Measurements on unstrained LaAlO3 (Pm-3m) find a volume of 11.11 Å³/atom (diffraction). DFT (r2SCAN) gives LaAlO3 [Imma] (+3.6% biaxial strain in the (001) plane) a volume of 11.5 Å³ per atom.
WC predicts that GeSiO4 [No. 173] (at 6 GPa) has a calculated band gap of 4.39 eV.
DFT (PBEsol) gives LiAgTa2O6 [No. 146] (-1.5% biaxial strain in the (0001) plane) a mean electron mass of 0.91 electron masses.
PET-OMat-S (machine-learned potential) gives Zr2Ti3N5 [No. 71] a bulk modulus of 254 GPa.
PET-OMat-S (machine-learned potential) predicts that Y2Sc3N5 [No. 166] has a bulk modulus of 174 GPa.
PET-OMat-S (machine-learned potential) predicts that Cu2PbNP [No. 123] has an elastic constant C44 of 0.69 GPa.
DFT (PBEsol) gives a nanosheet of GeSSe a mean distance to the nearest neighbour of 2.456 Å, a height between the outermost atoms of 3.078 Å, a lattice constant a of 3.474 Å, a lattice constant b of 6.030 Å and a mean distance from the Ge site to its 6 nearest neighbours of 2.477 Å.
DFT (r2SCAN) predicts that calcite CaCO3 (+1.6% biaxial strain in the (0001) plane) has a strain normal to the (0001) plane of -2.192 %.
DFT (LDA) gives NiAs-type CrSb [No. 194] (at 5 GPa) (remark: doubtful) a mean Fermi velocity of 3.228 10⁵ m/s.
DFT (r2SCAN) predicts that Ba2ZrTiO6 [No. 123] (-1% uniaxial strain along [001]) has a mean transverse strain of 0.234 %.
rev-vdW-DF2 gives VSSe [No. 187] a net moment of 0.24 μB per atom.
PBE+D3(BJ) predicts that Al5P3As2 [No. 8] (remark: doubtful: it includes the strain energy of another functional's geometry) has an energy of formation of -0.51 eV per atom.
DFT (r2SCAN) gives a nanosheet of Sn3S5Se (remark: doubtful) an ionization potential of 6.76 eV.
DFT (PBE) predicts that In3AlO6 [No. 146] (+1.6% biaxial strain in the (0001) plane, other dimensions held) has a mean distance to the nearest neighbour of 2.041 Å, a shortest distance from O to its first shell of neighbours of 1.959 Å and a longest distance from O to its first shell of neighbours of 2.340 Å.
MACE-MPA-0 (machine-learned potential) predicts that TiVFe2 [P4/mmm] (remark: without LO-TO splitting) has a top optical phonon of 325 cm⁻¹.
PET-OMat-S (machine-learned potential) gives Co3Fe [Pm-3m] a shear modulus (Hill average) of 76.09 GPa, a Young's modulus (Hill average) of 200.4 GPa, an elastic constant C11 of 234.8 GPa, an elastic constant C12 of 156.7 GPa and an elastic constant C44 of 118.7 GPa.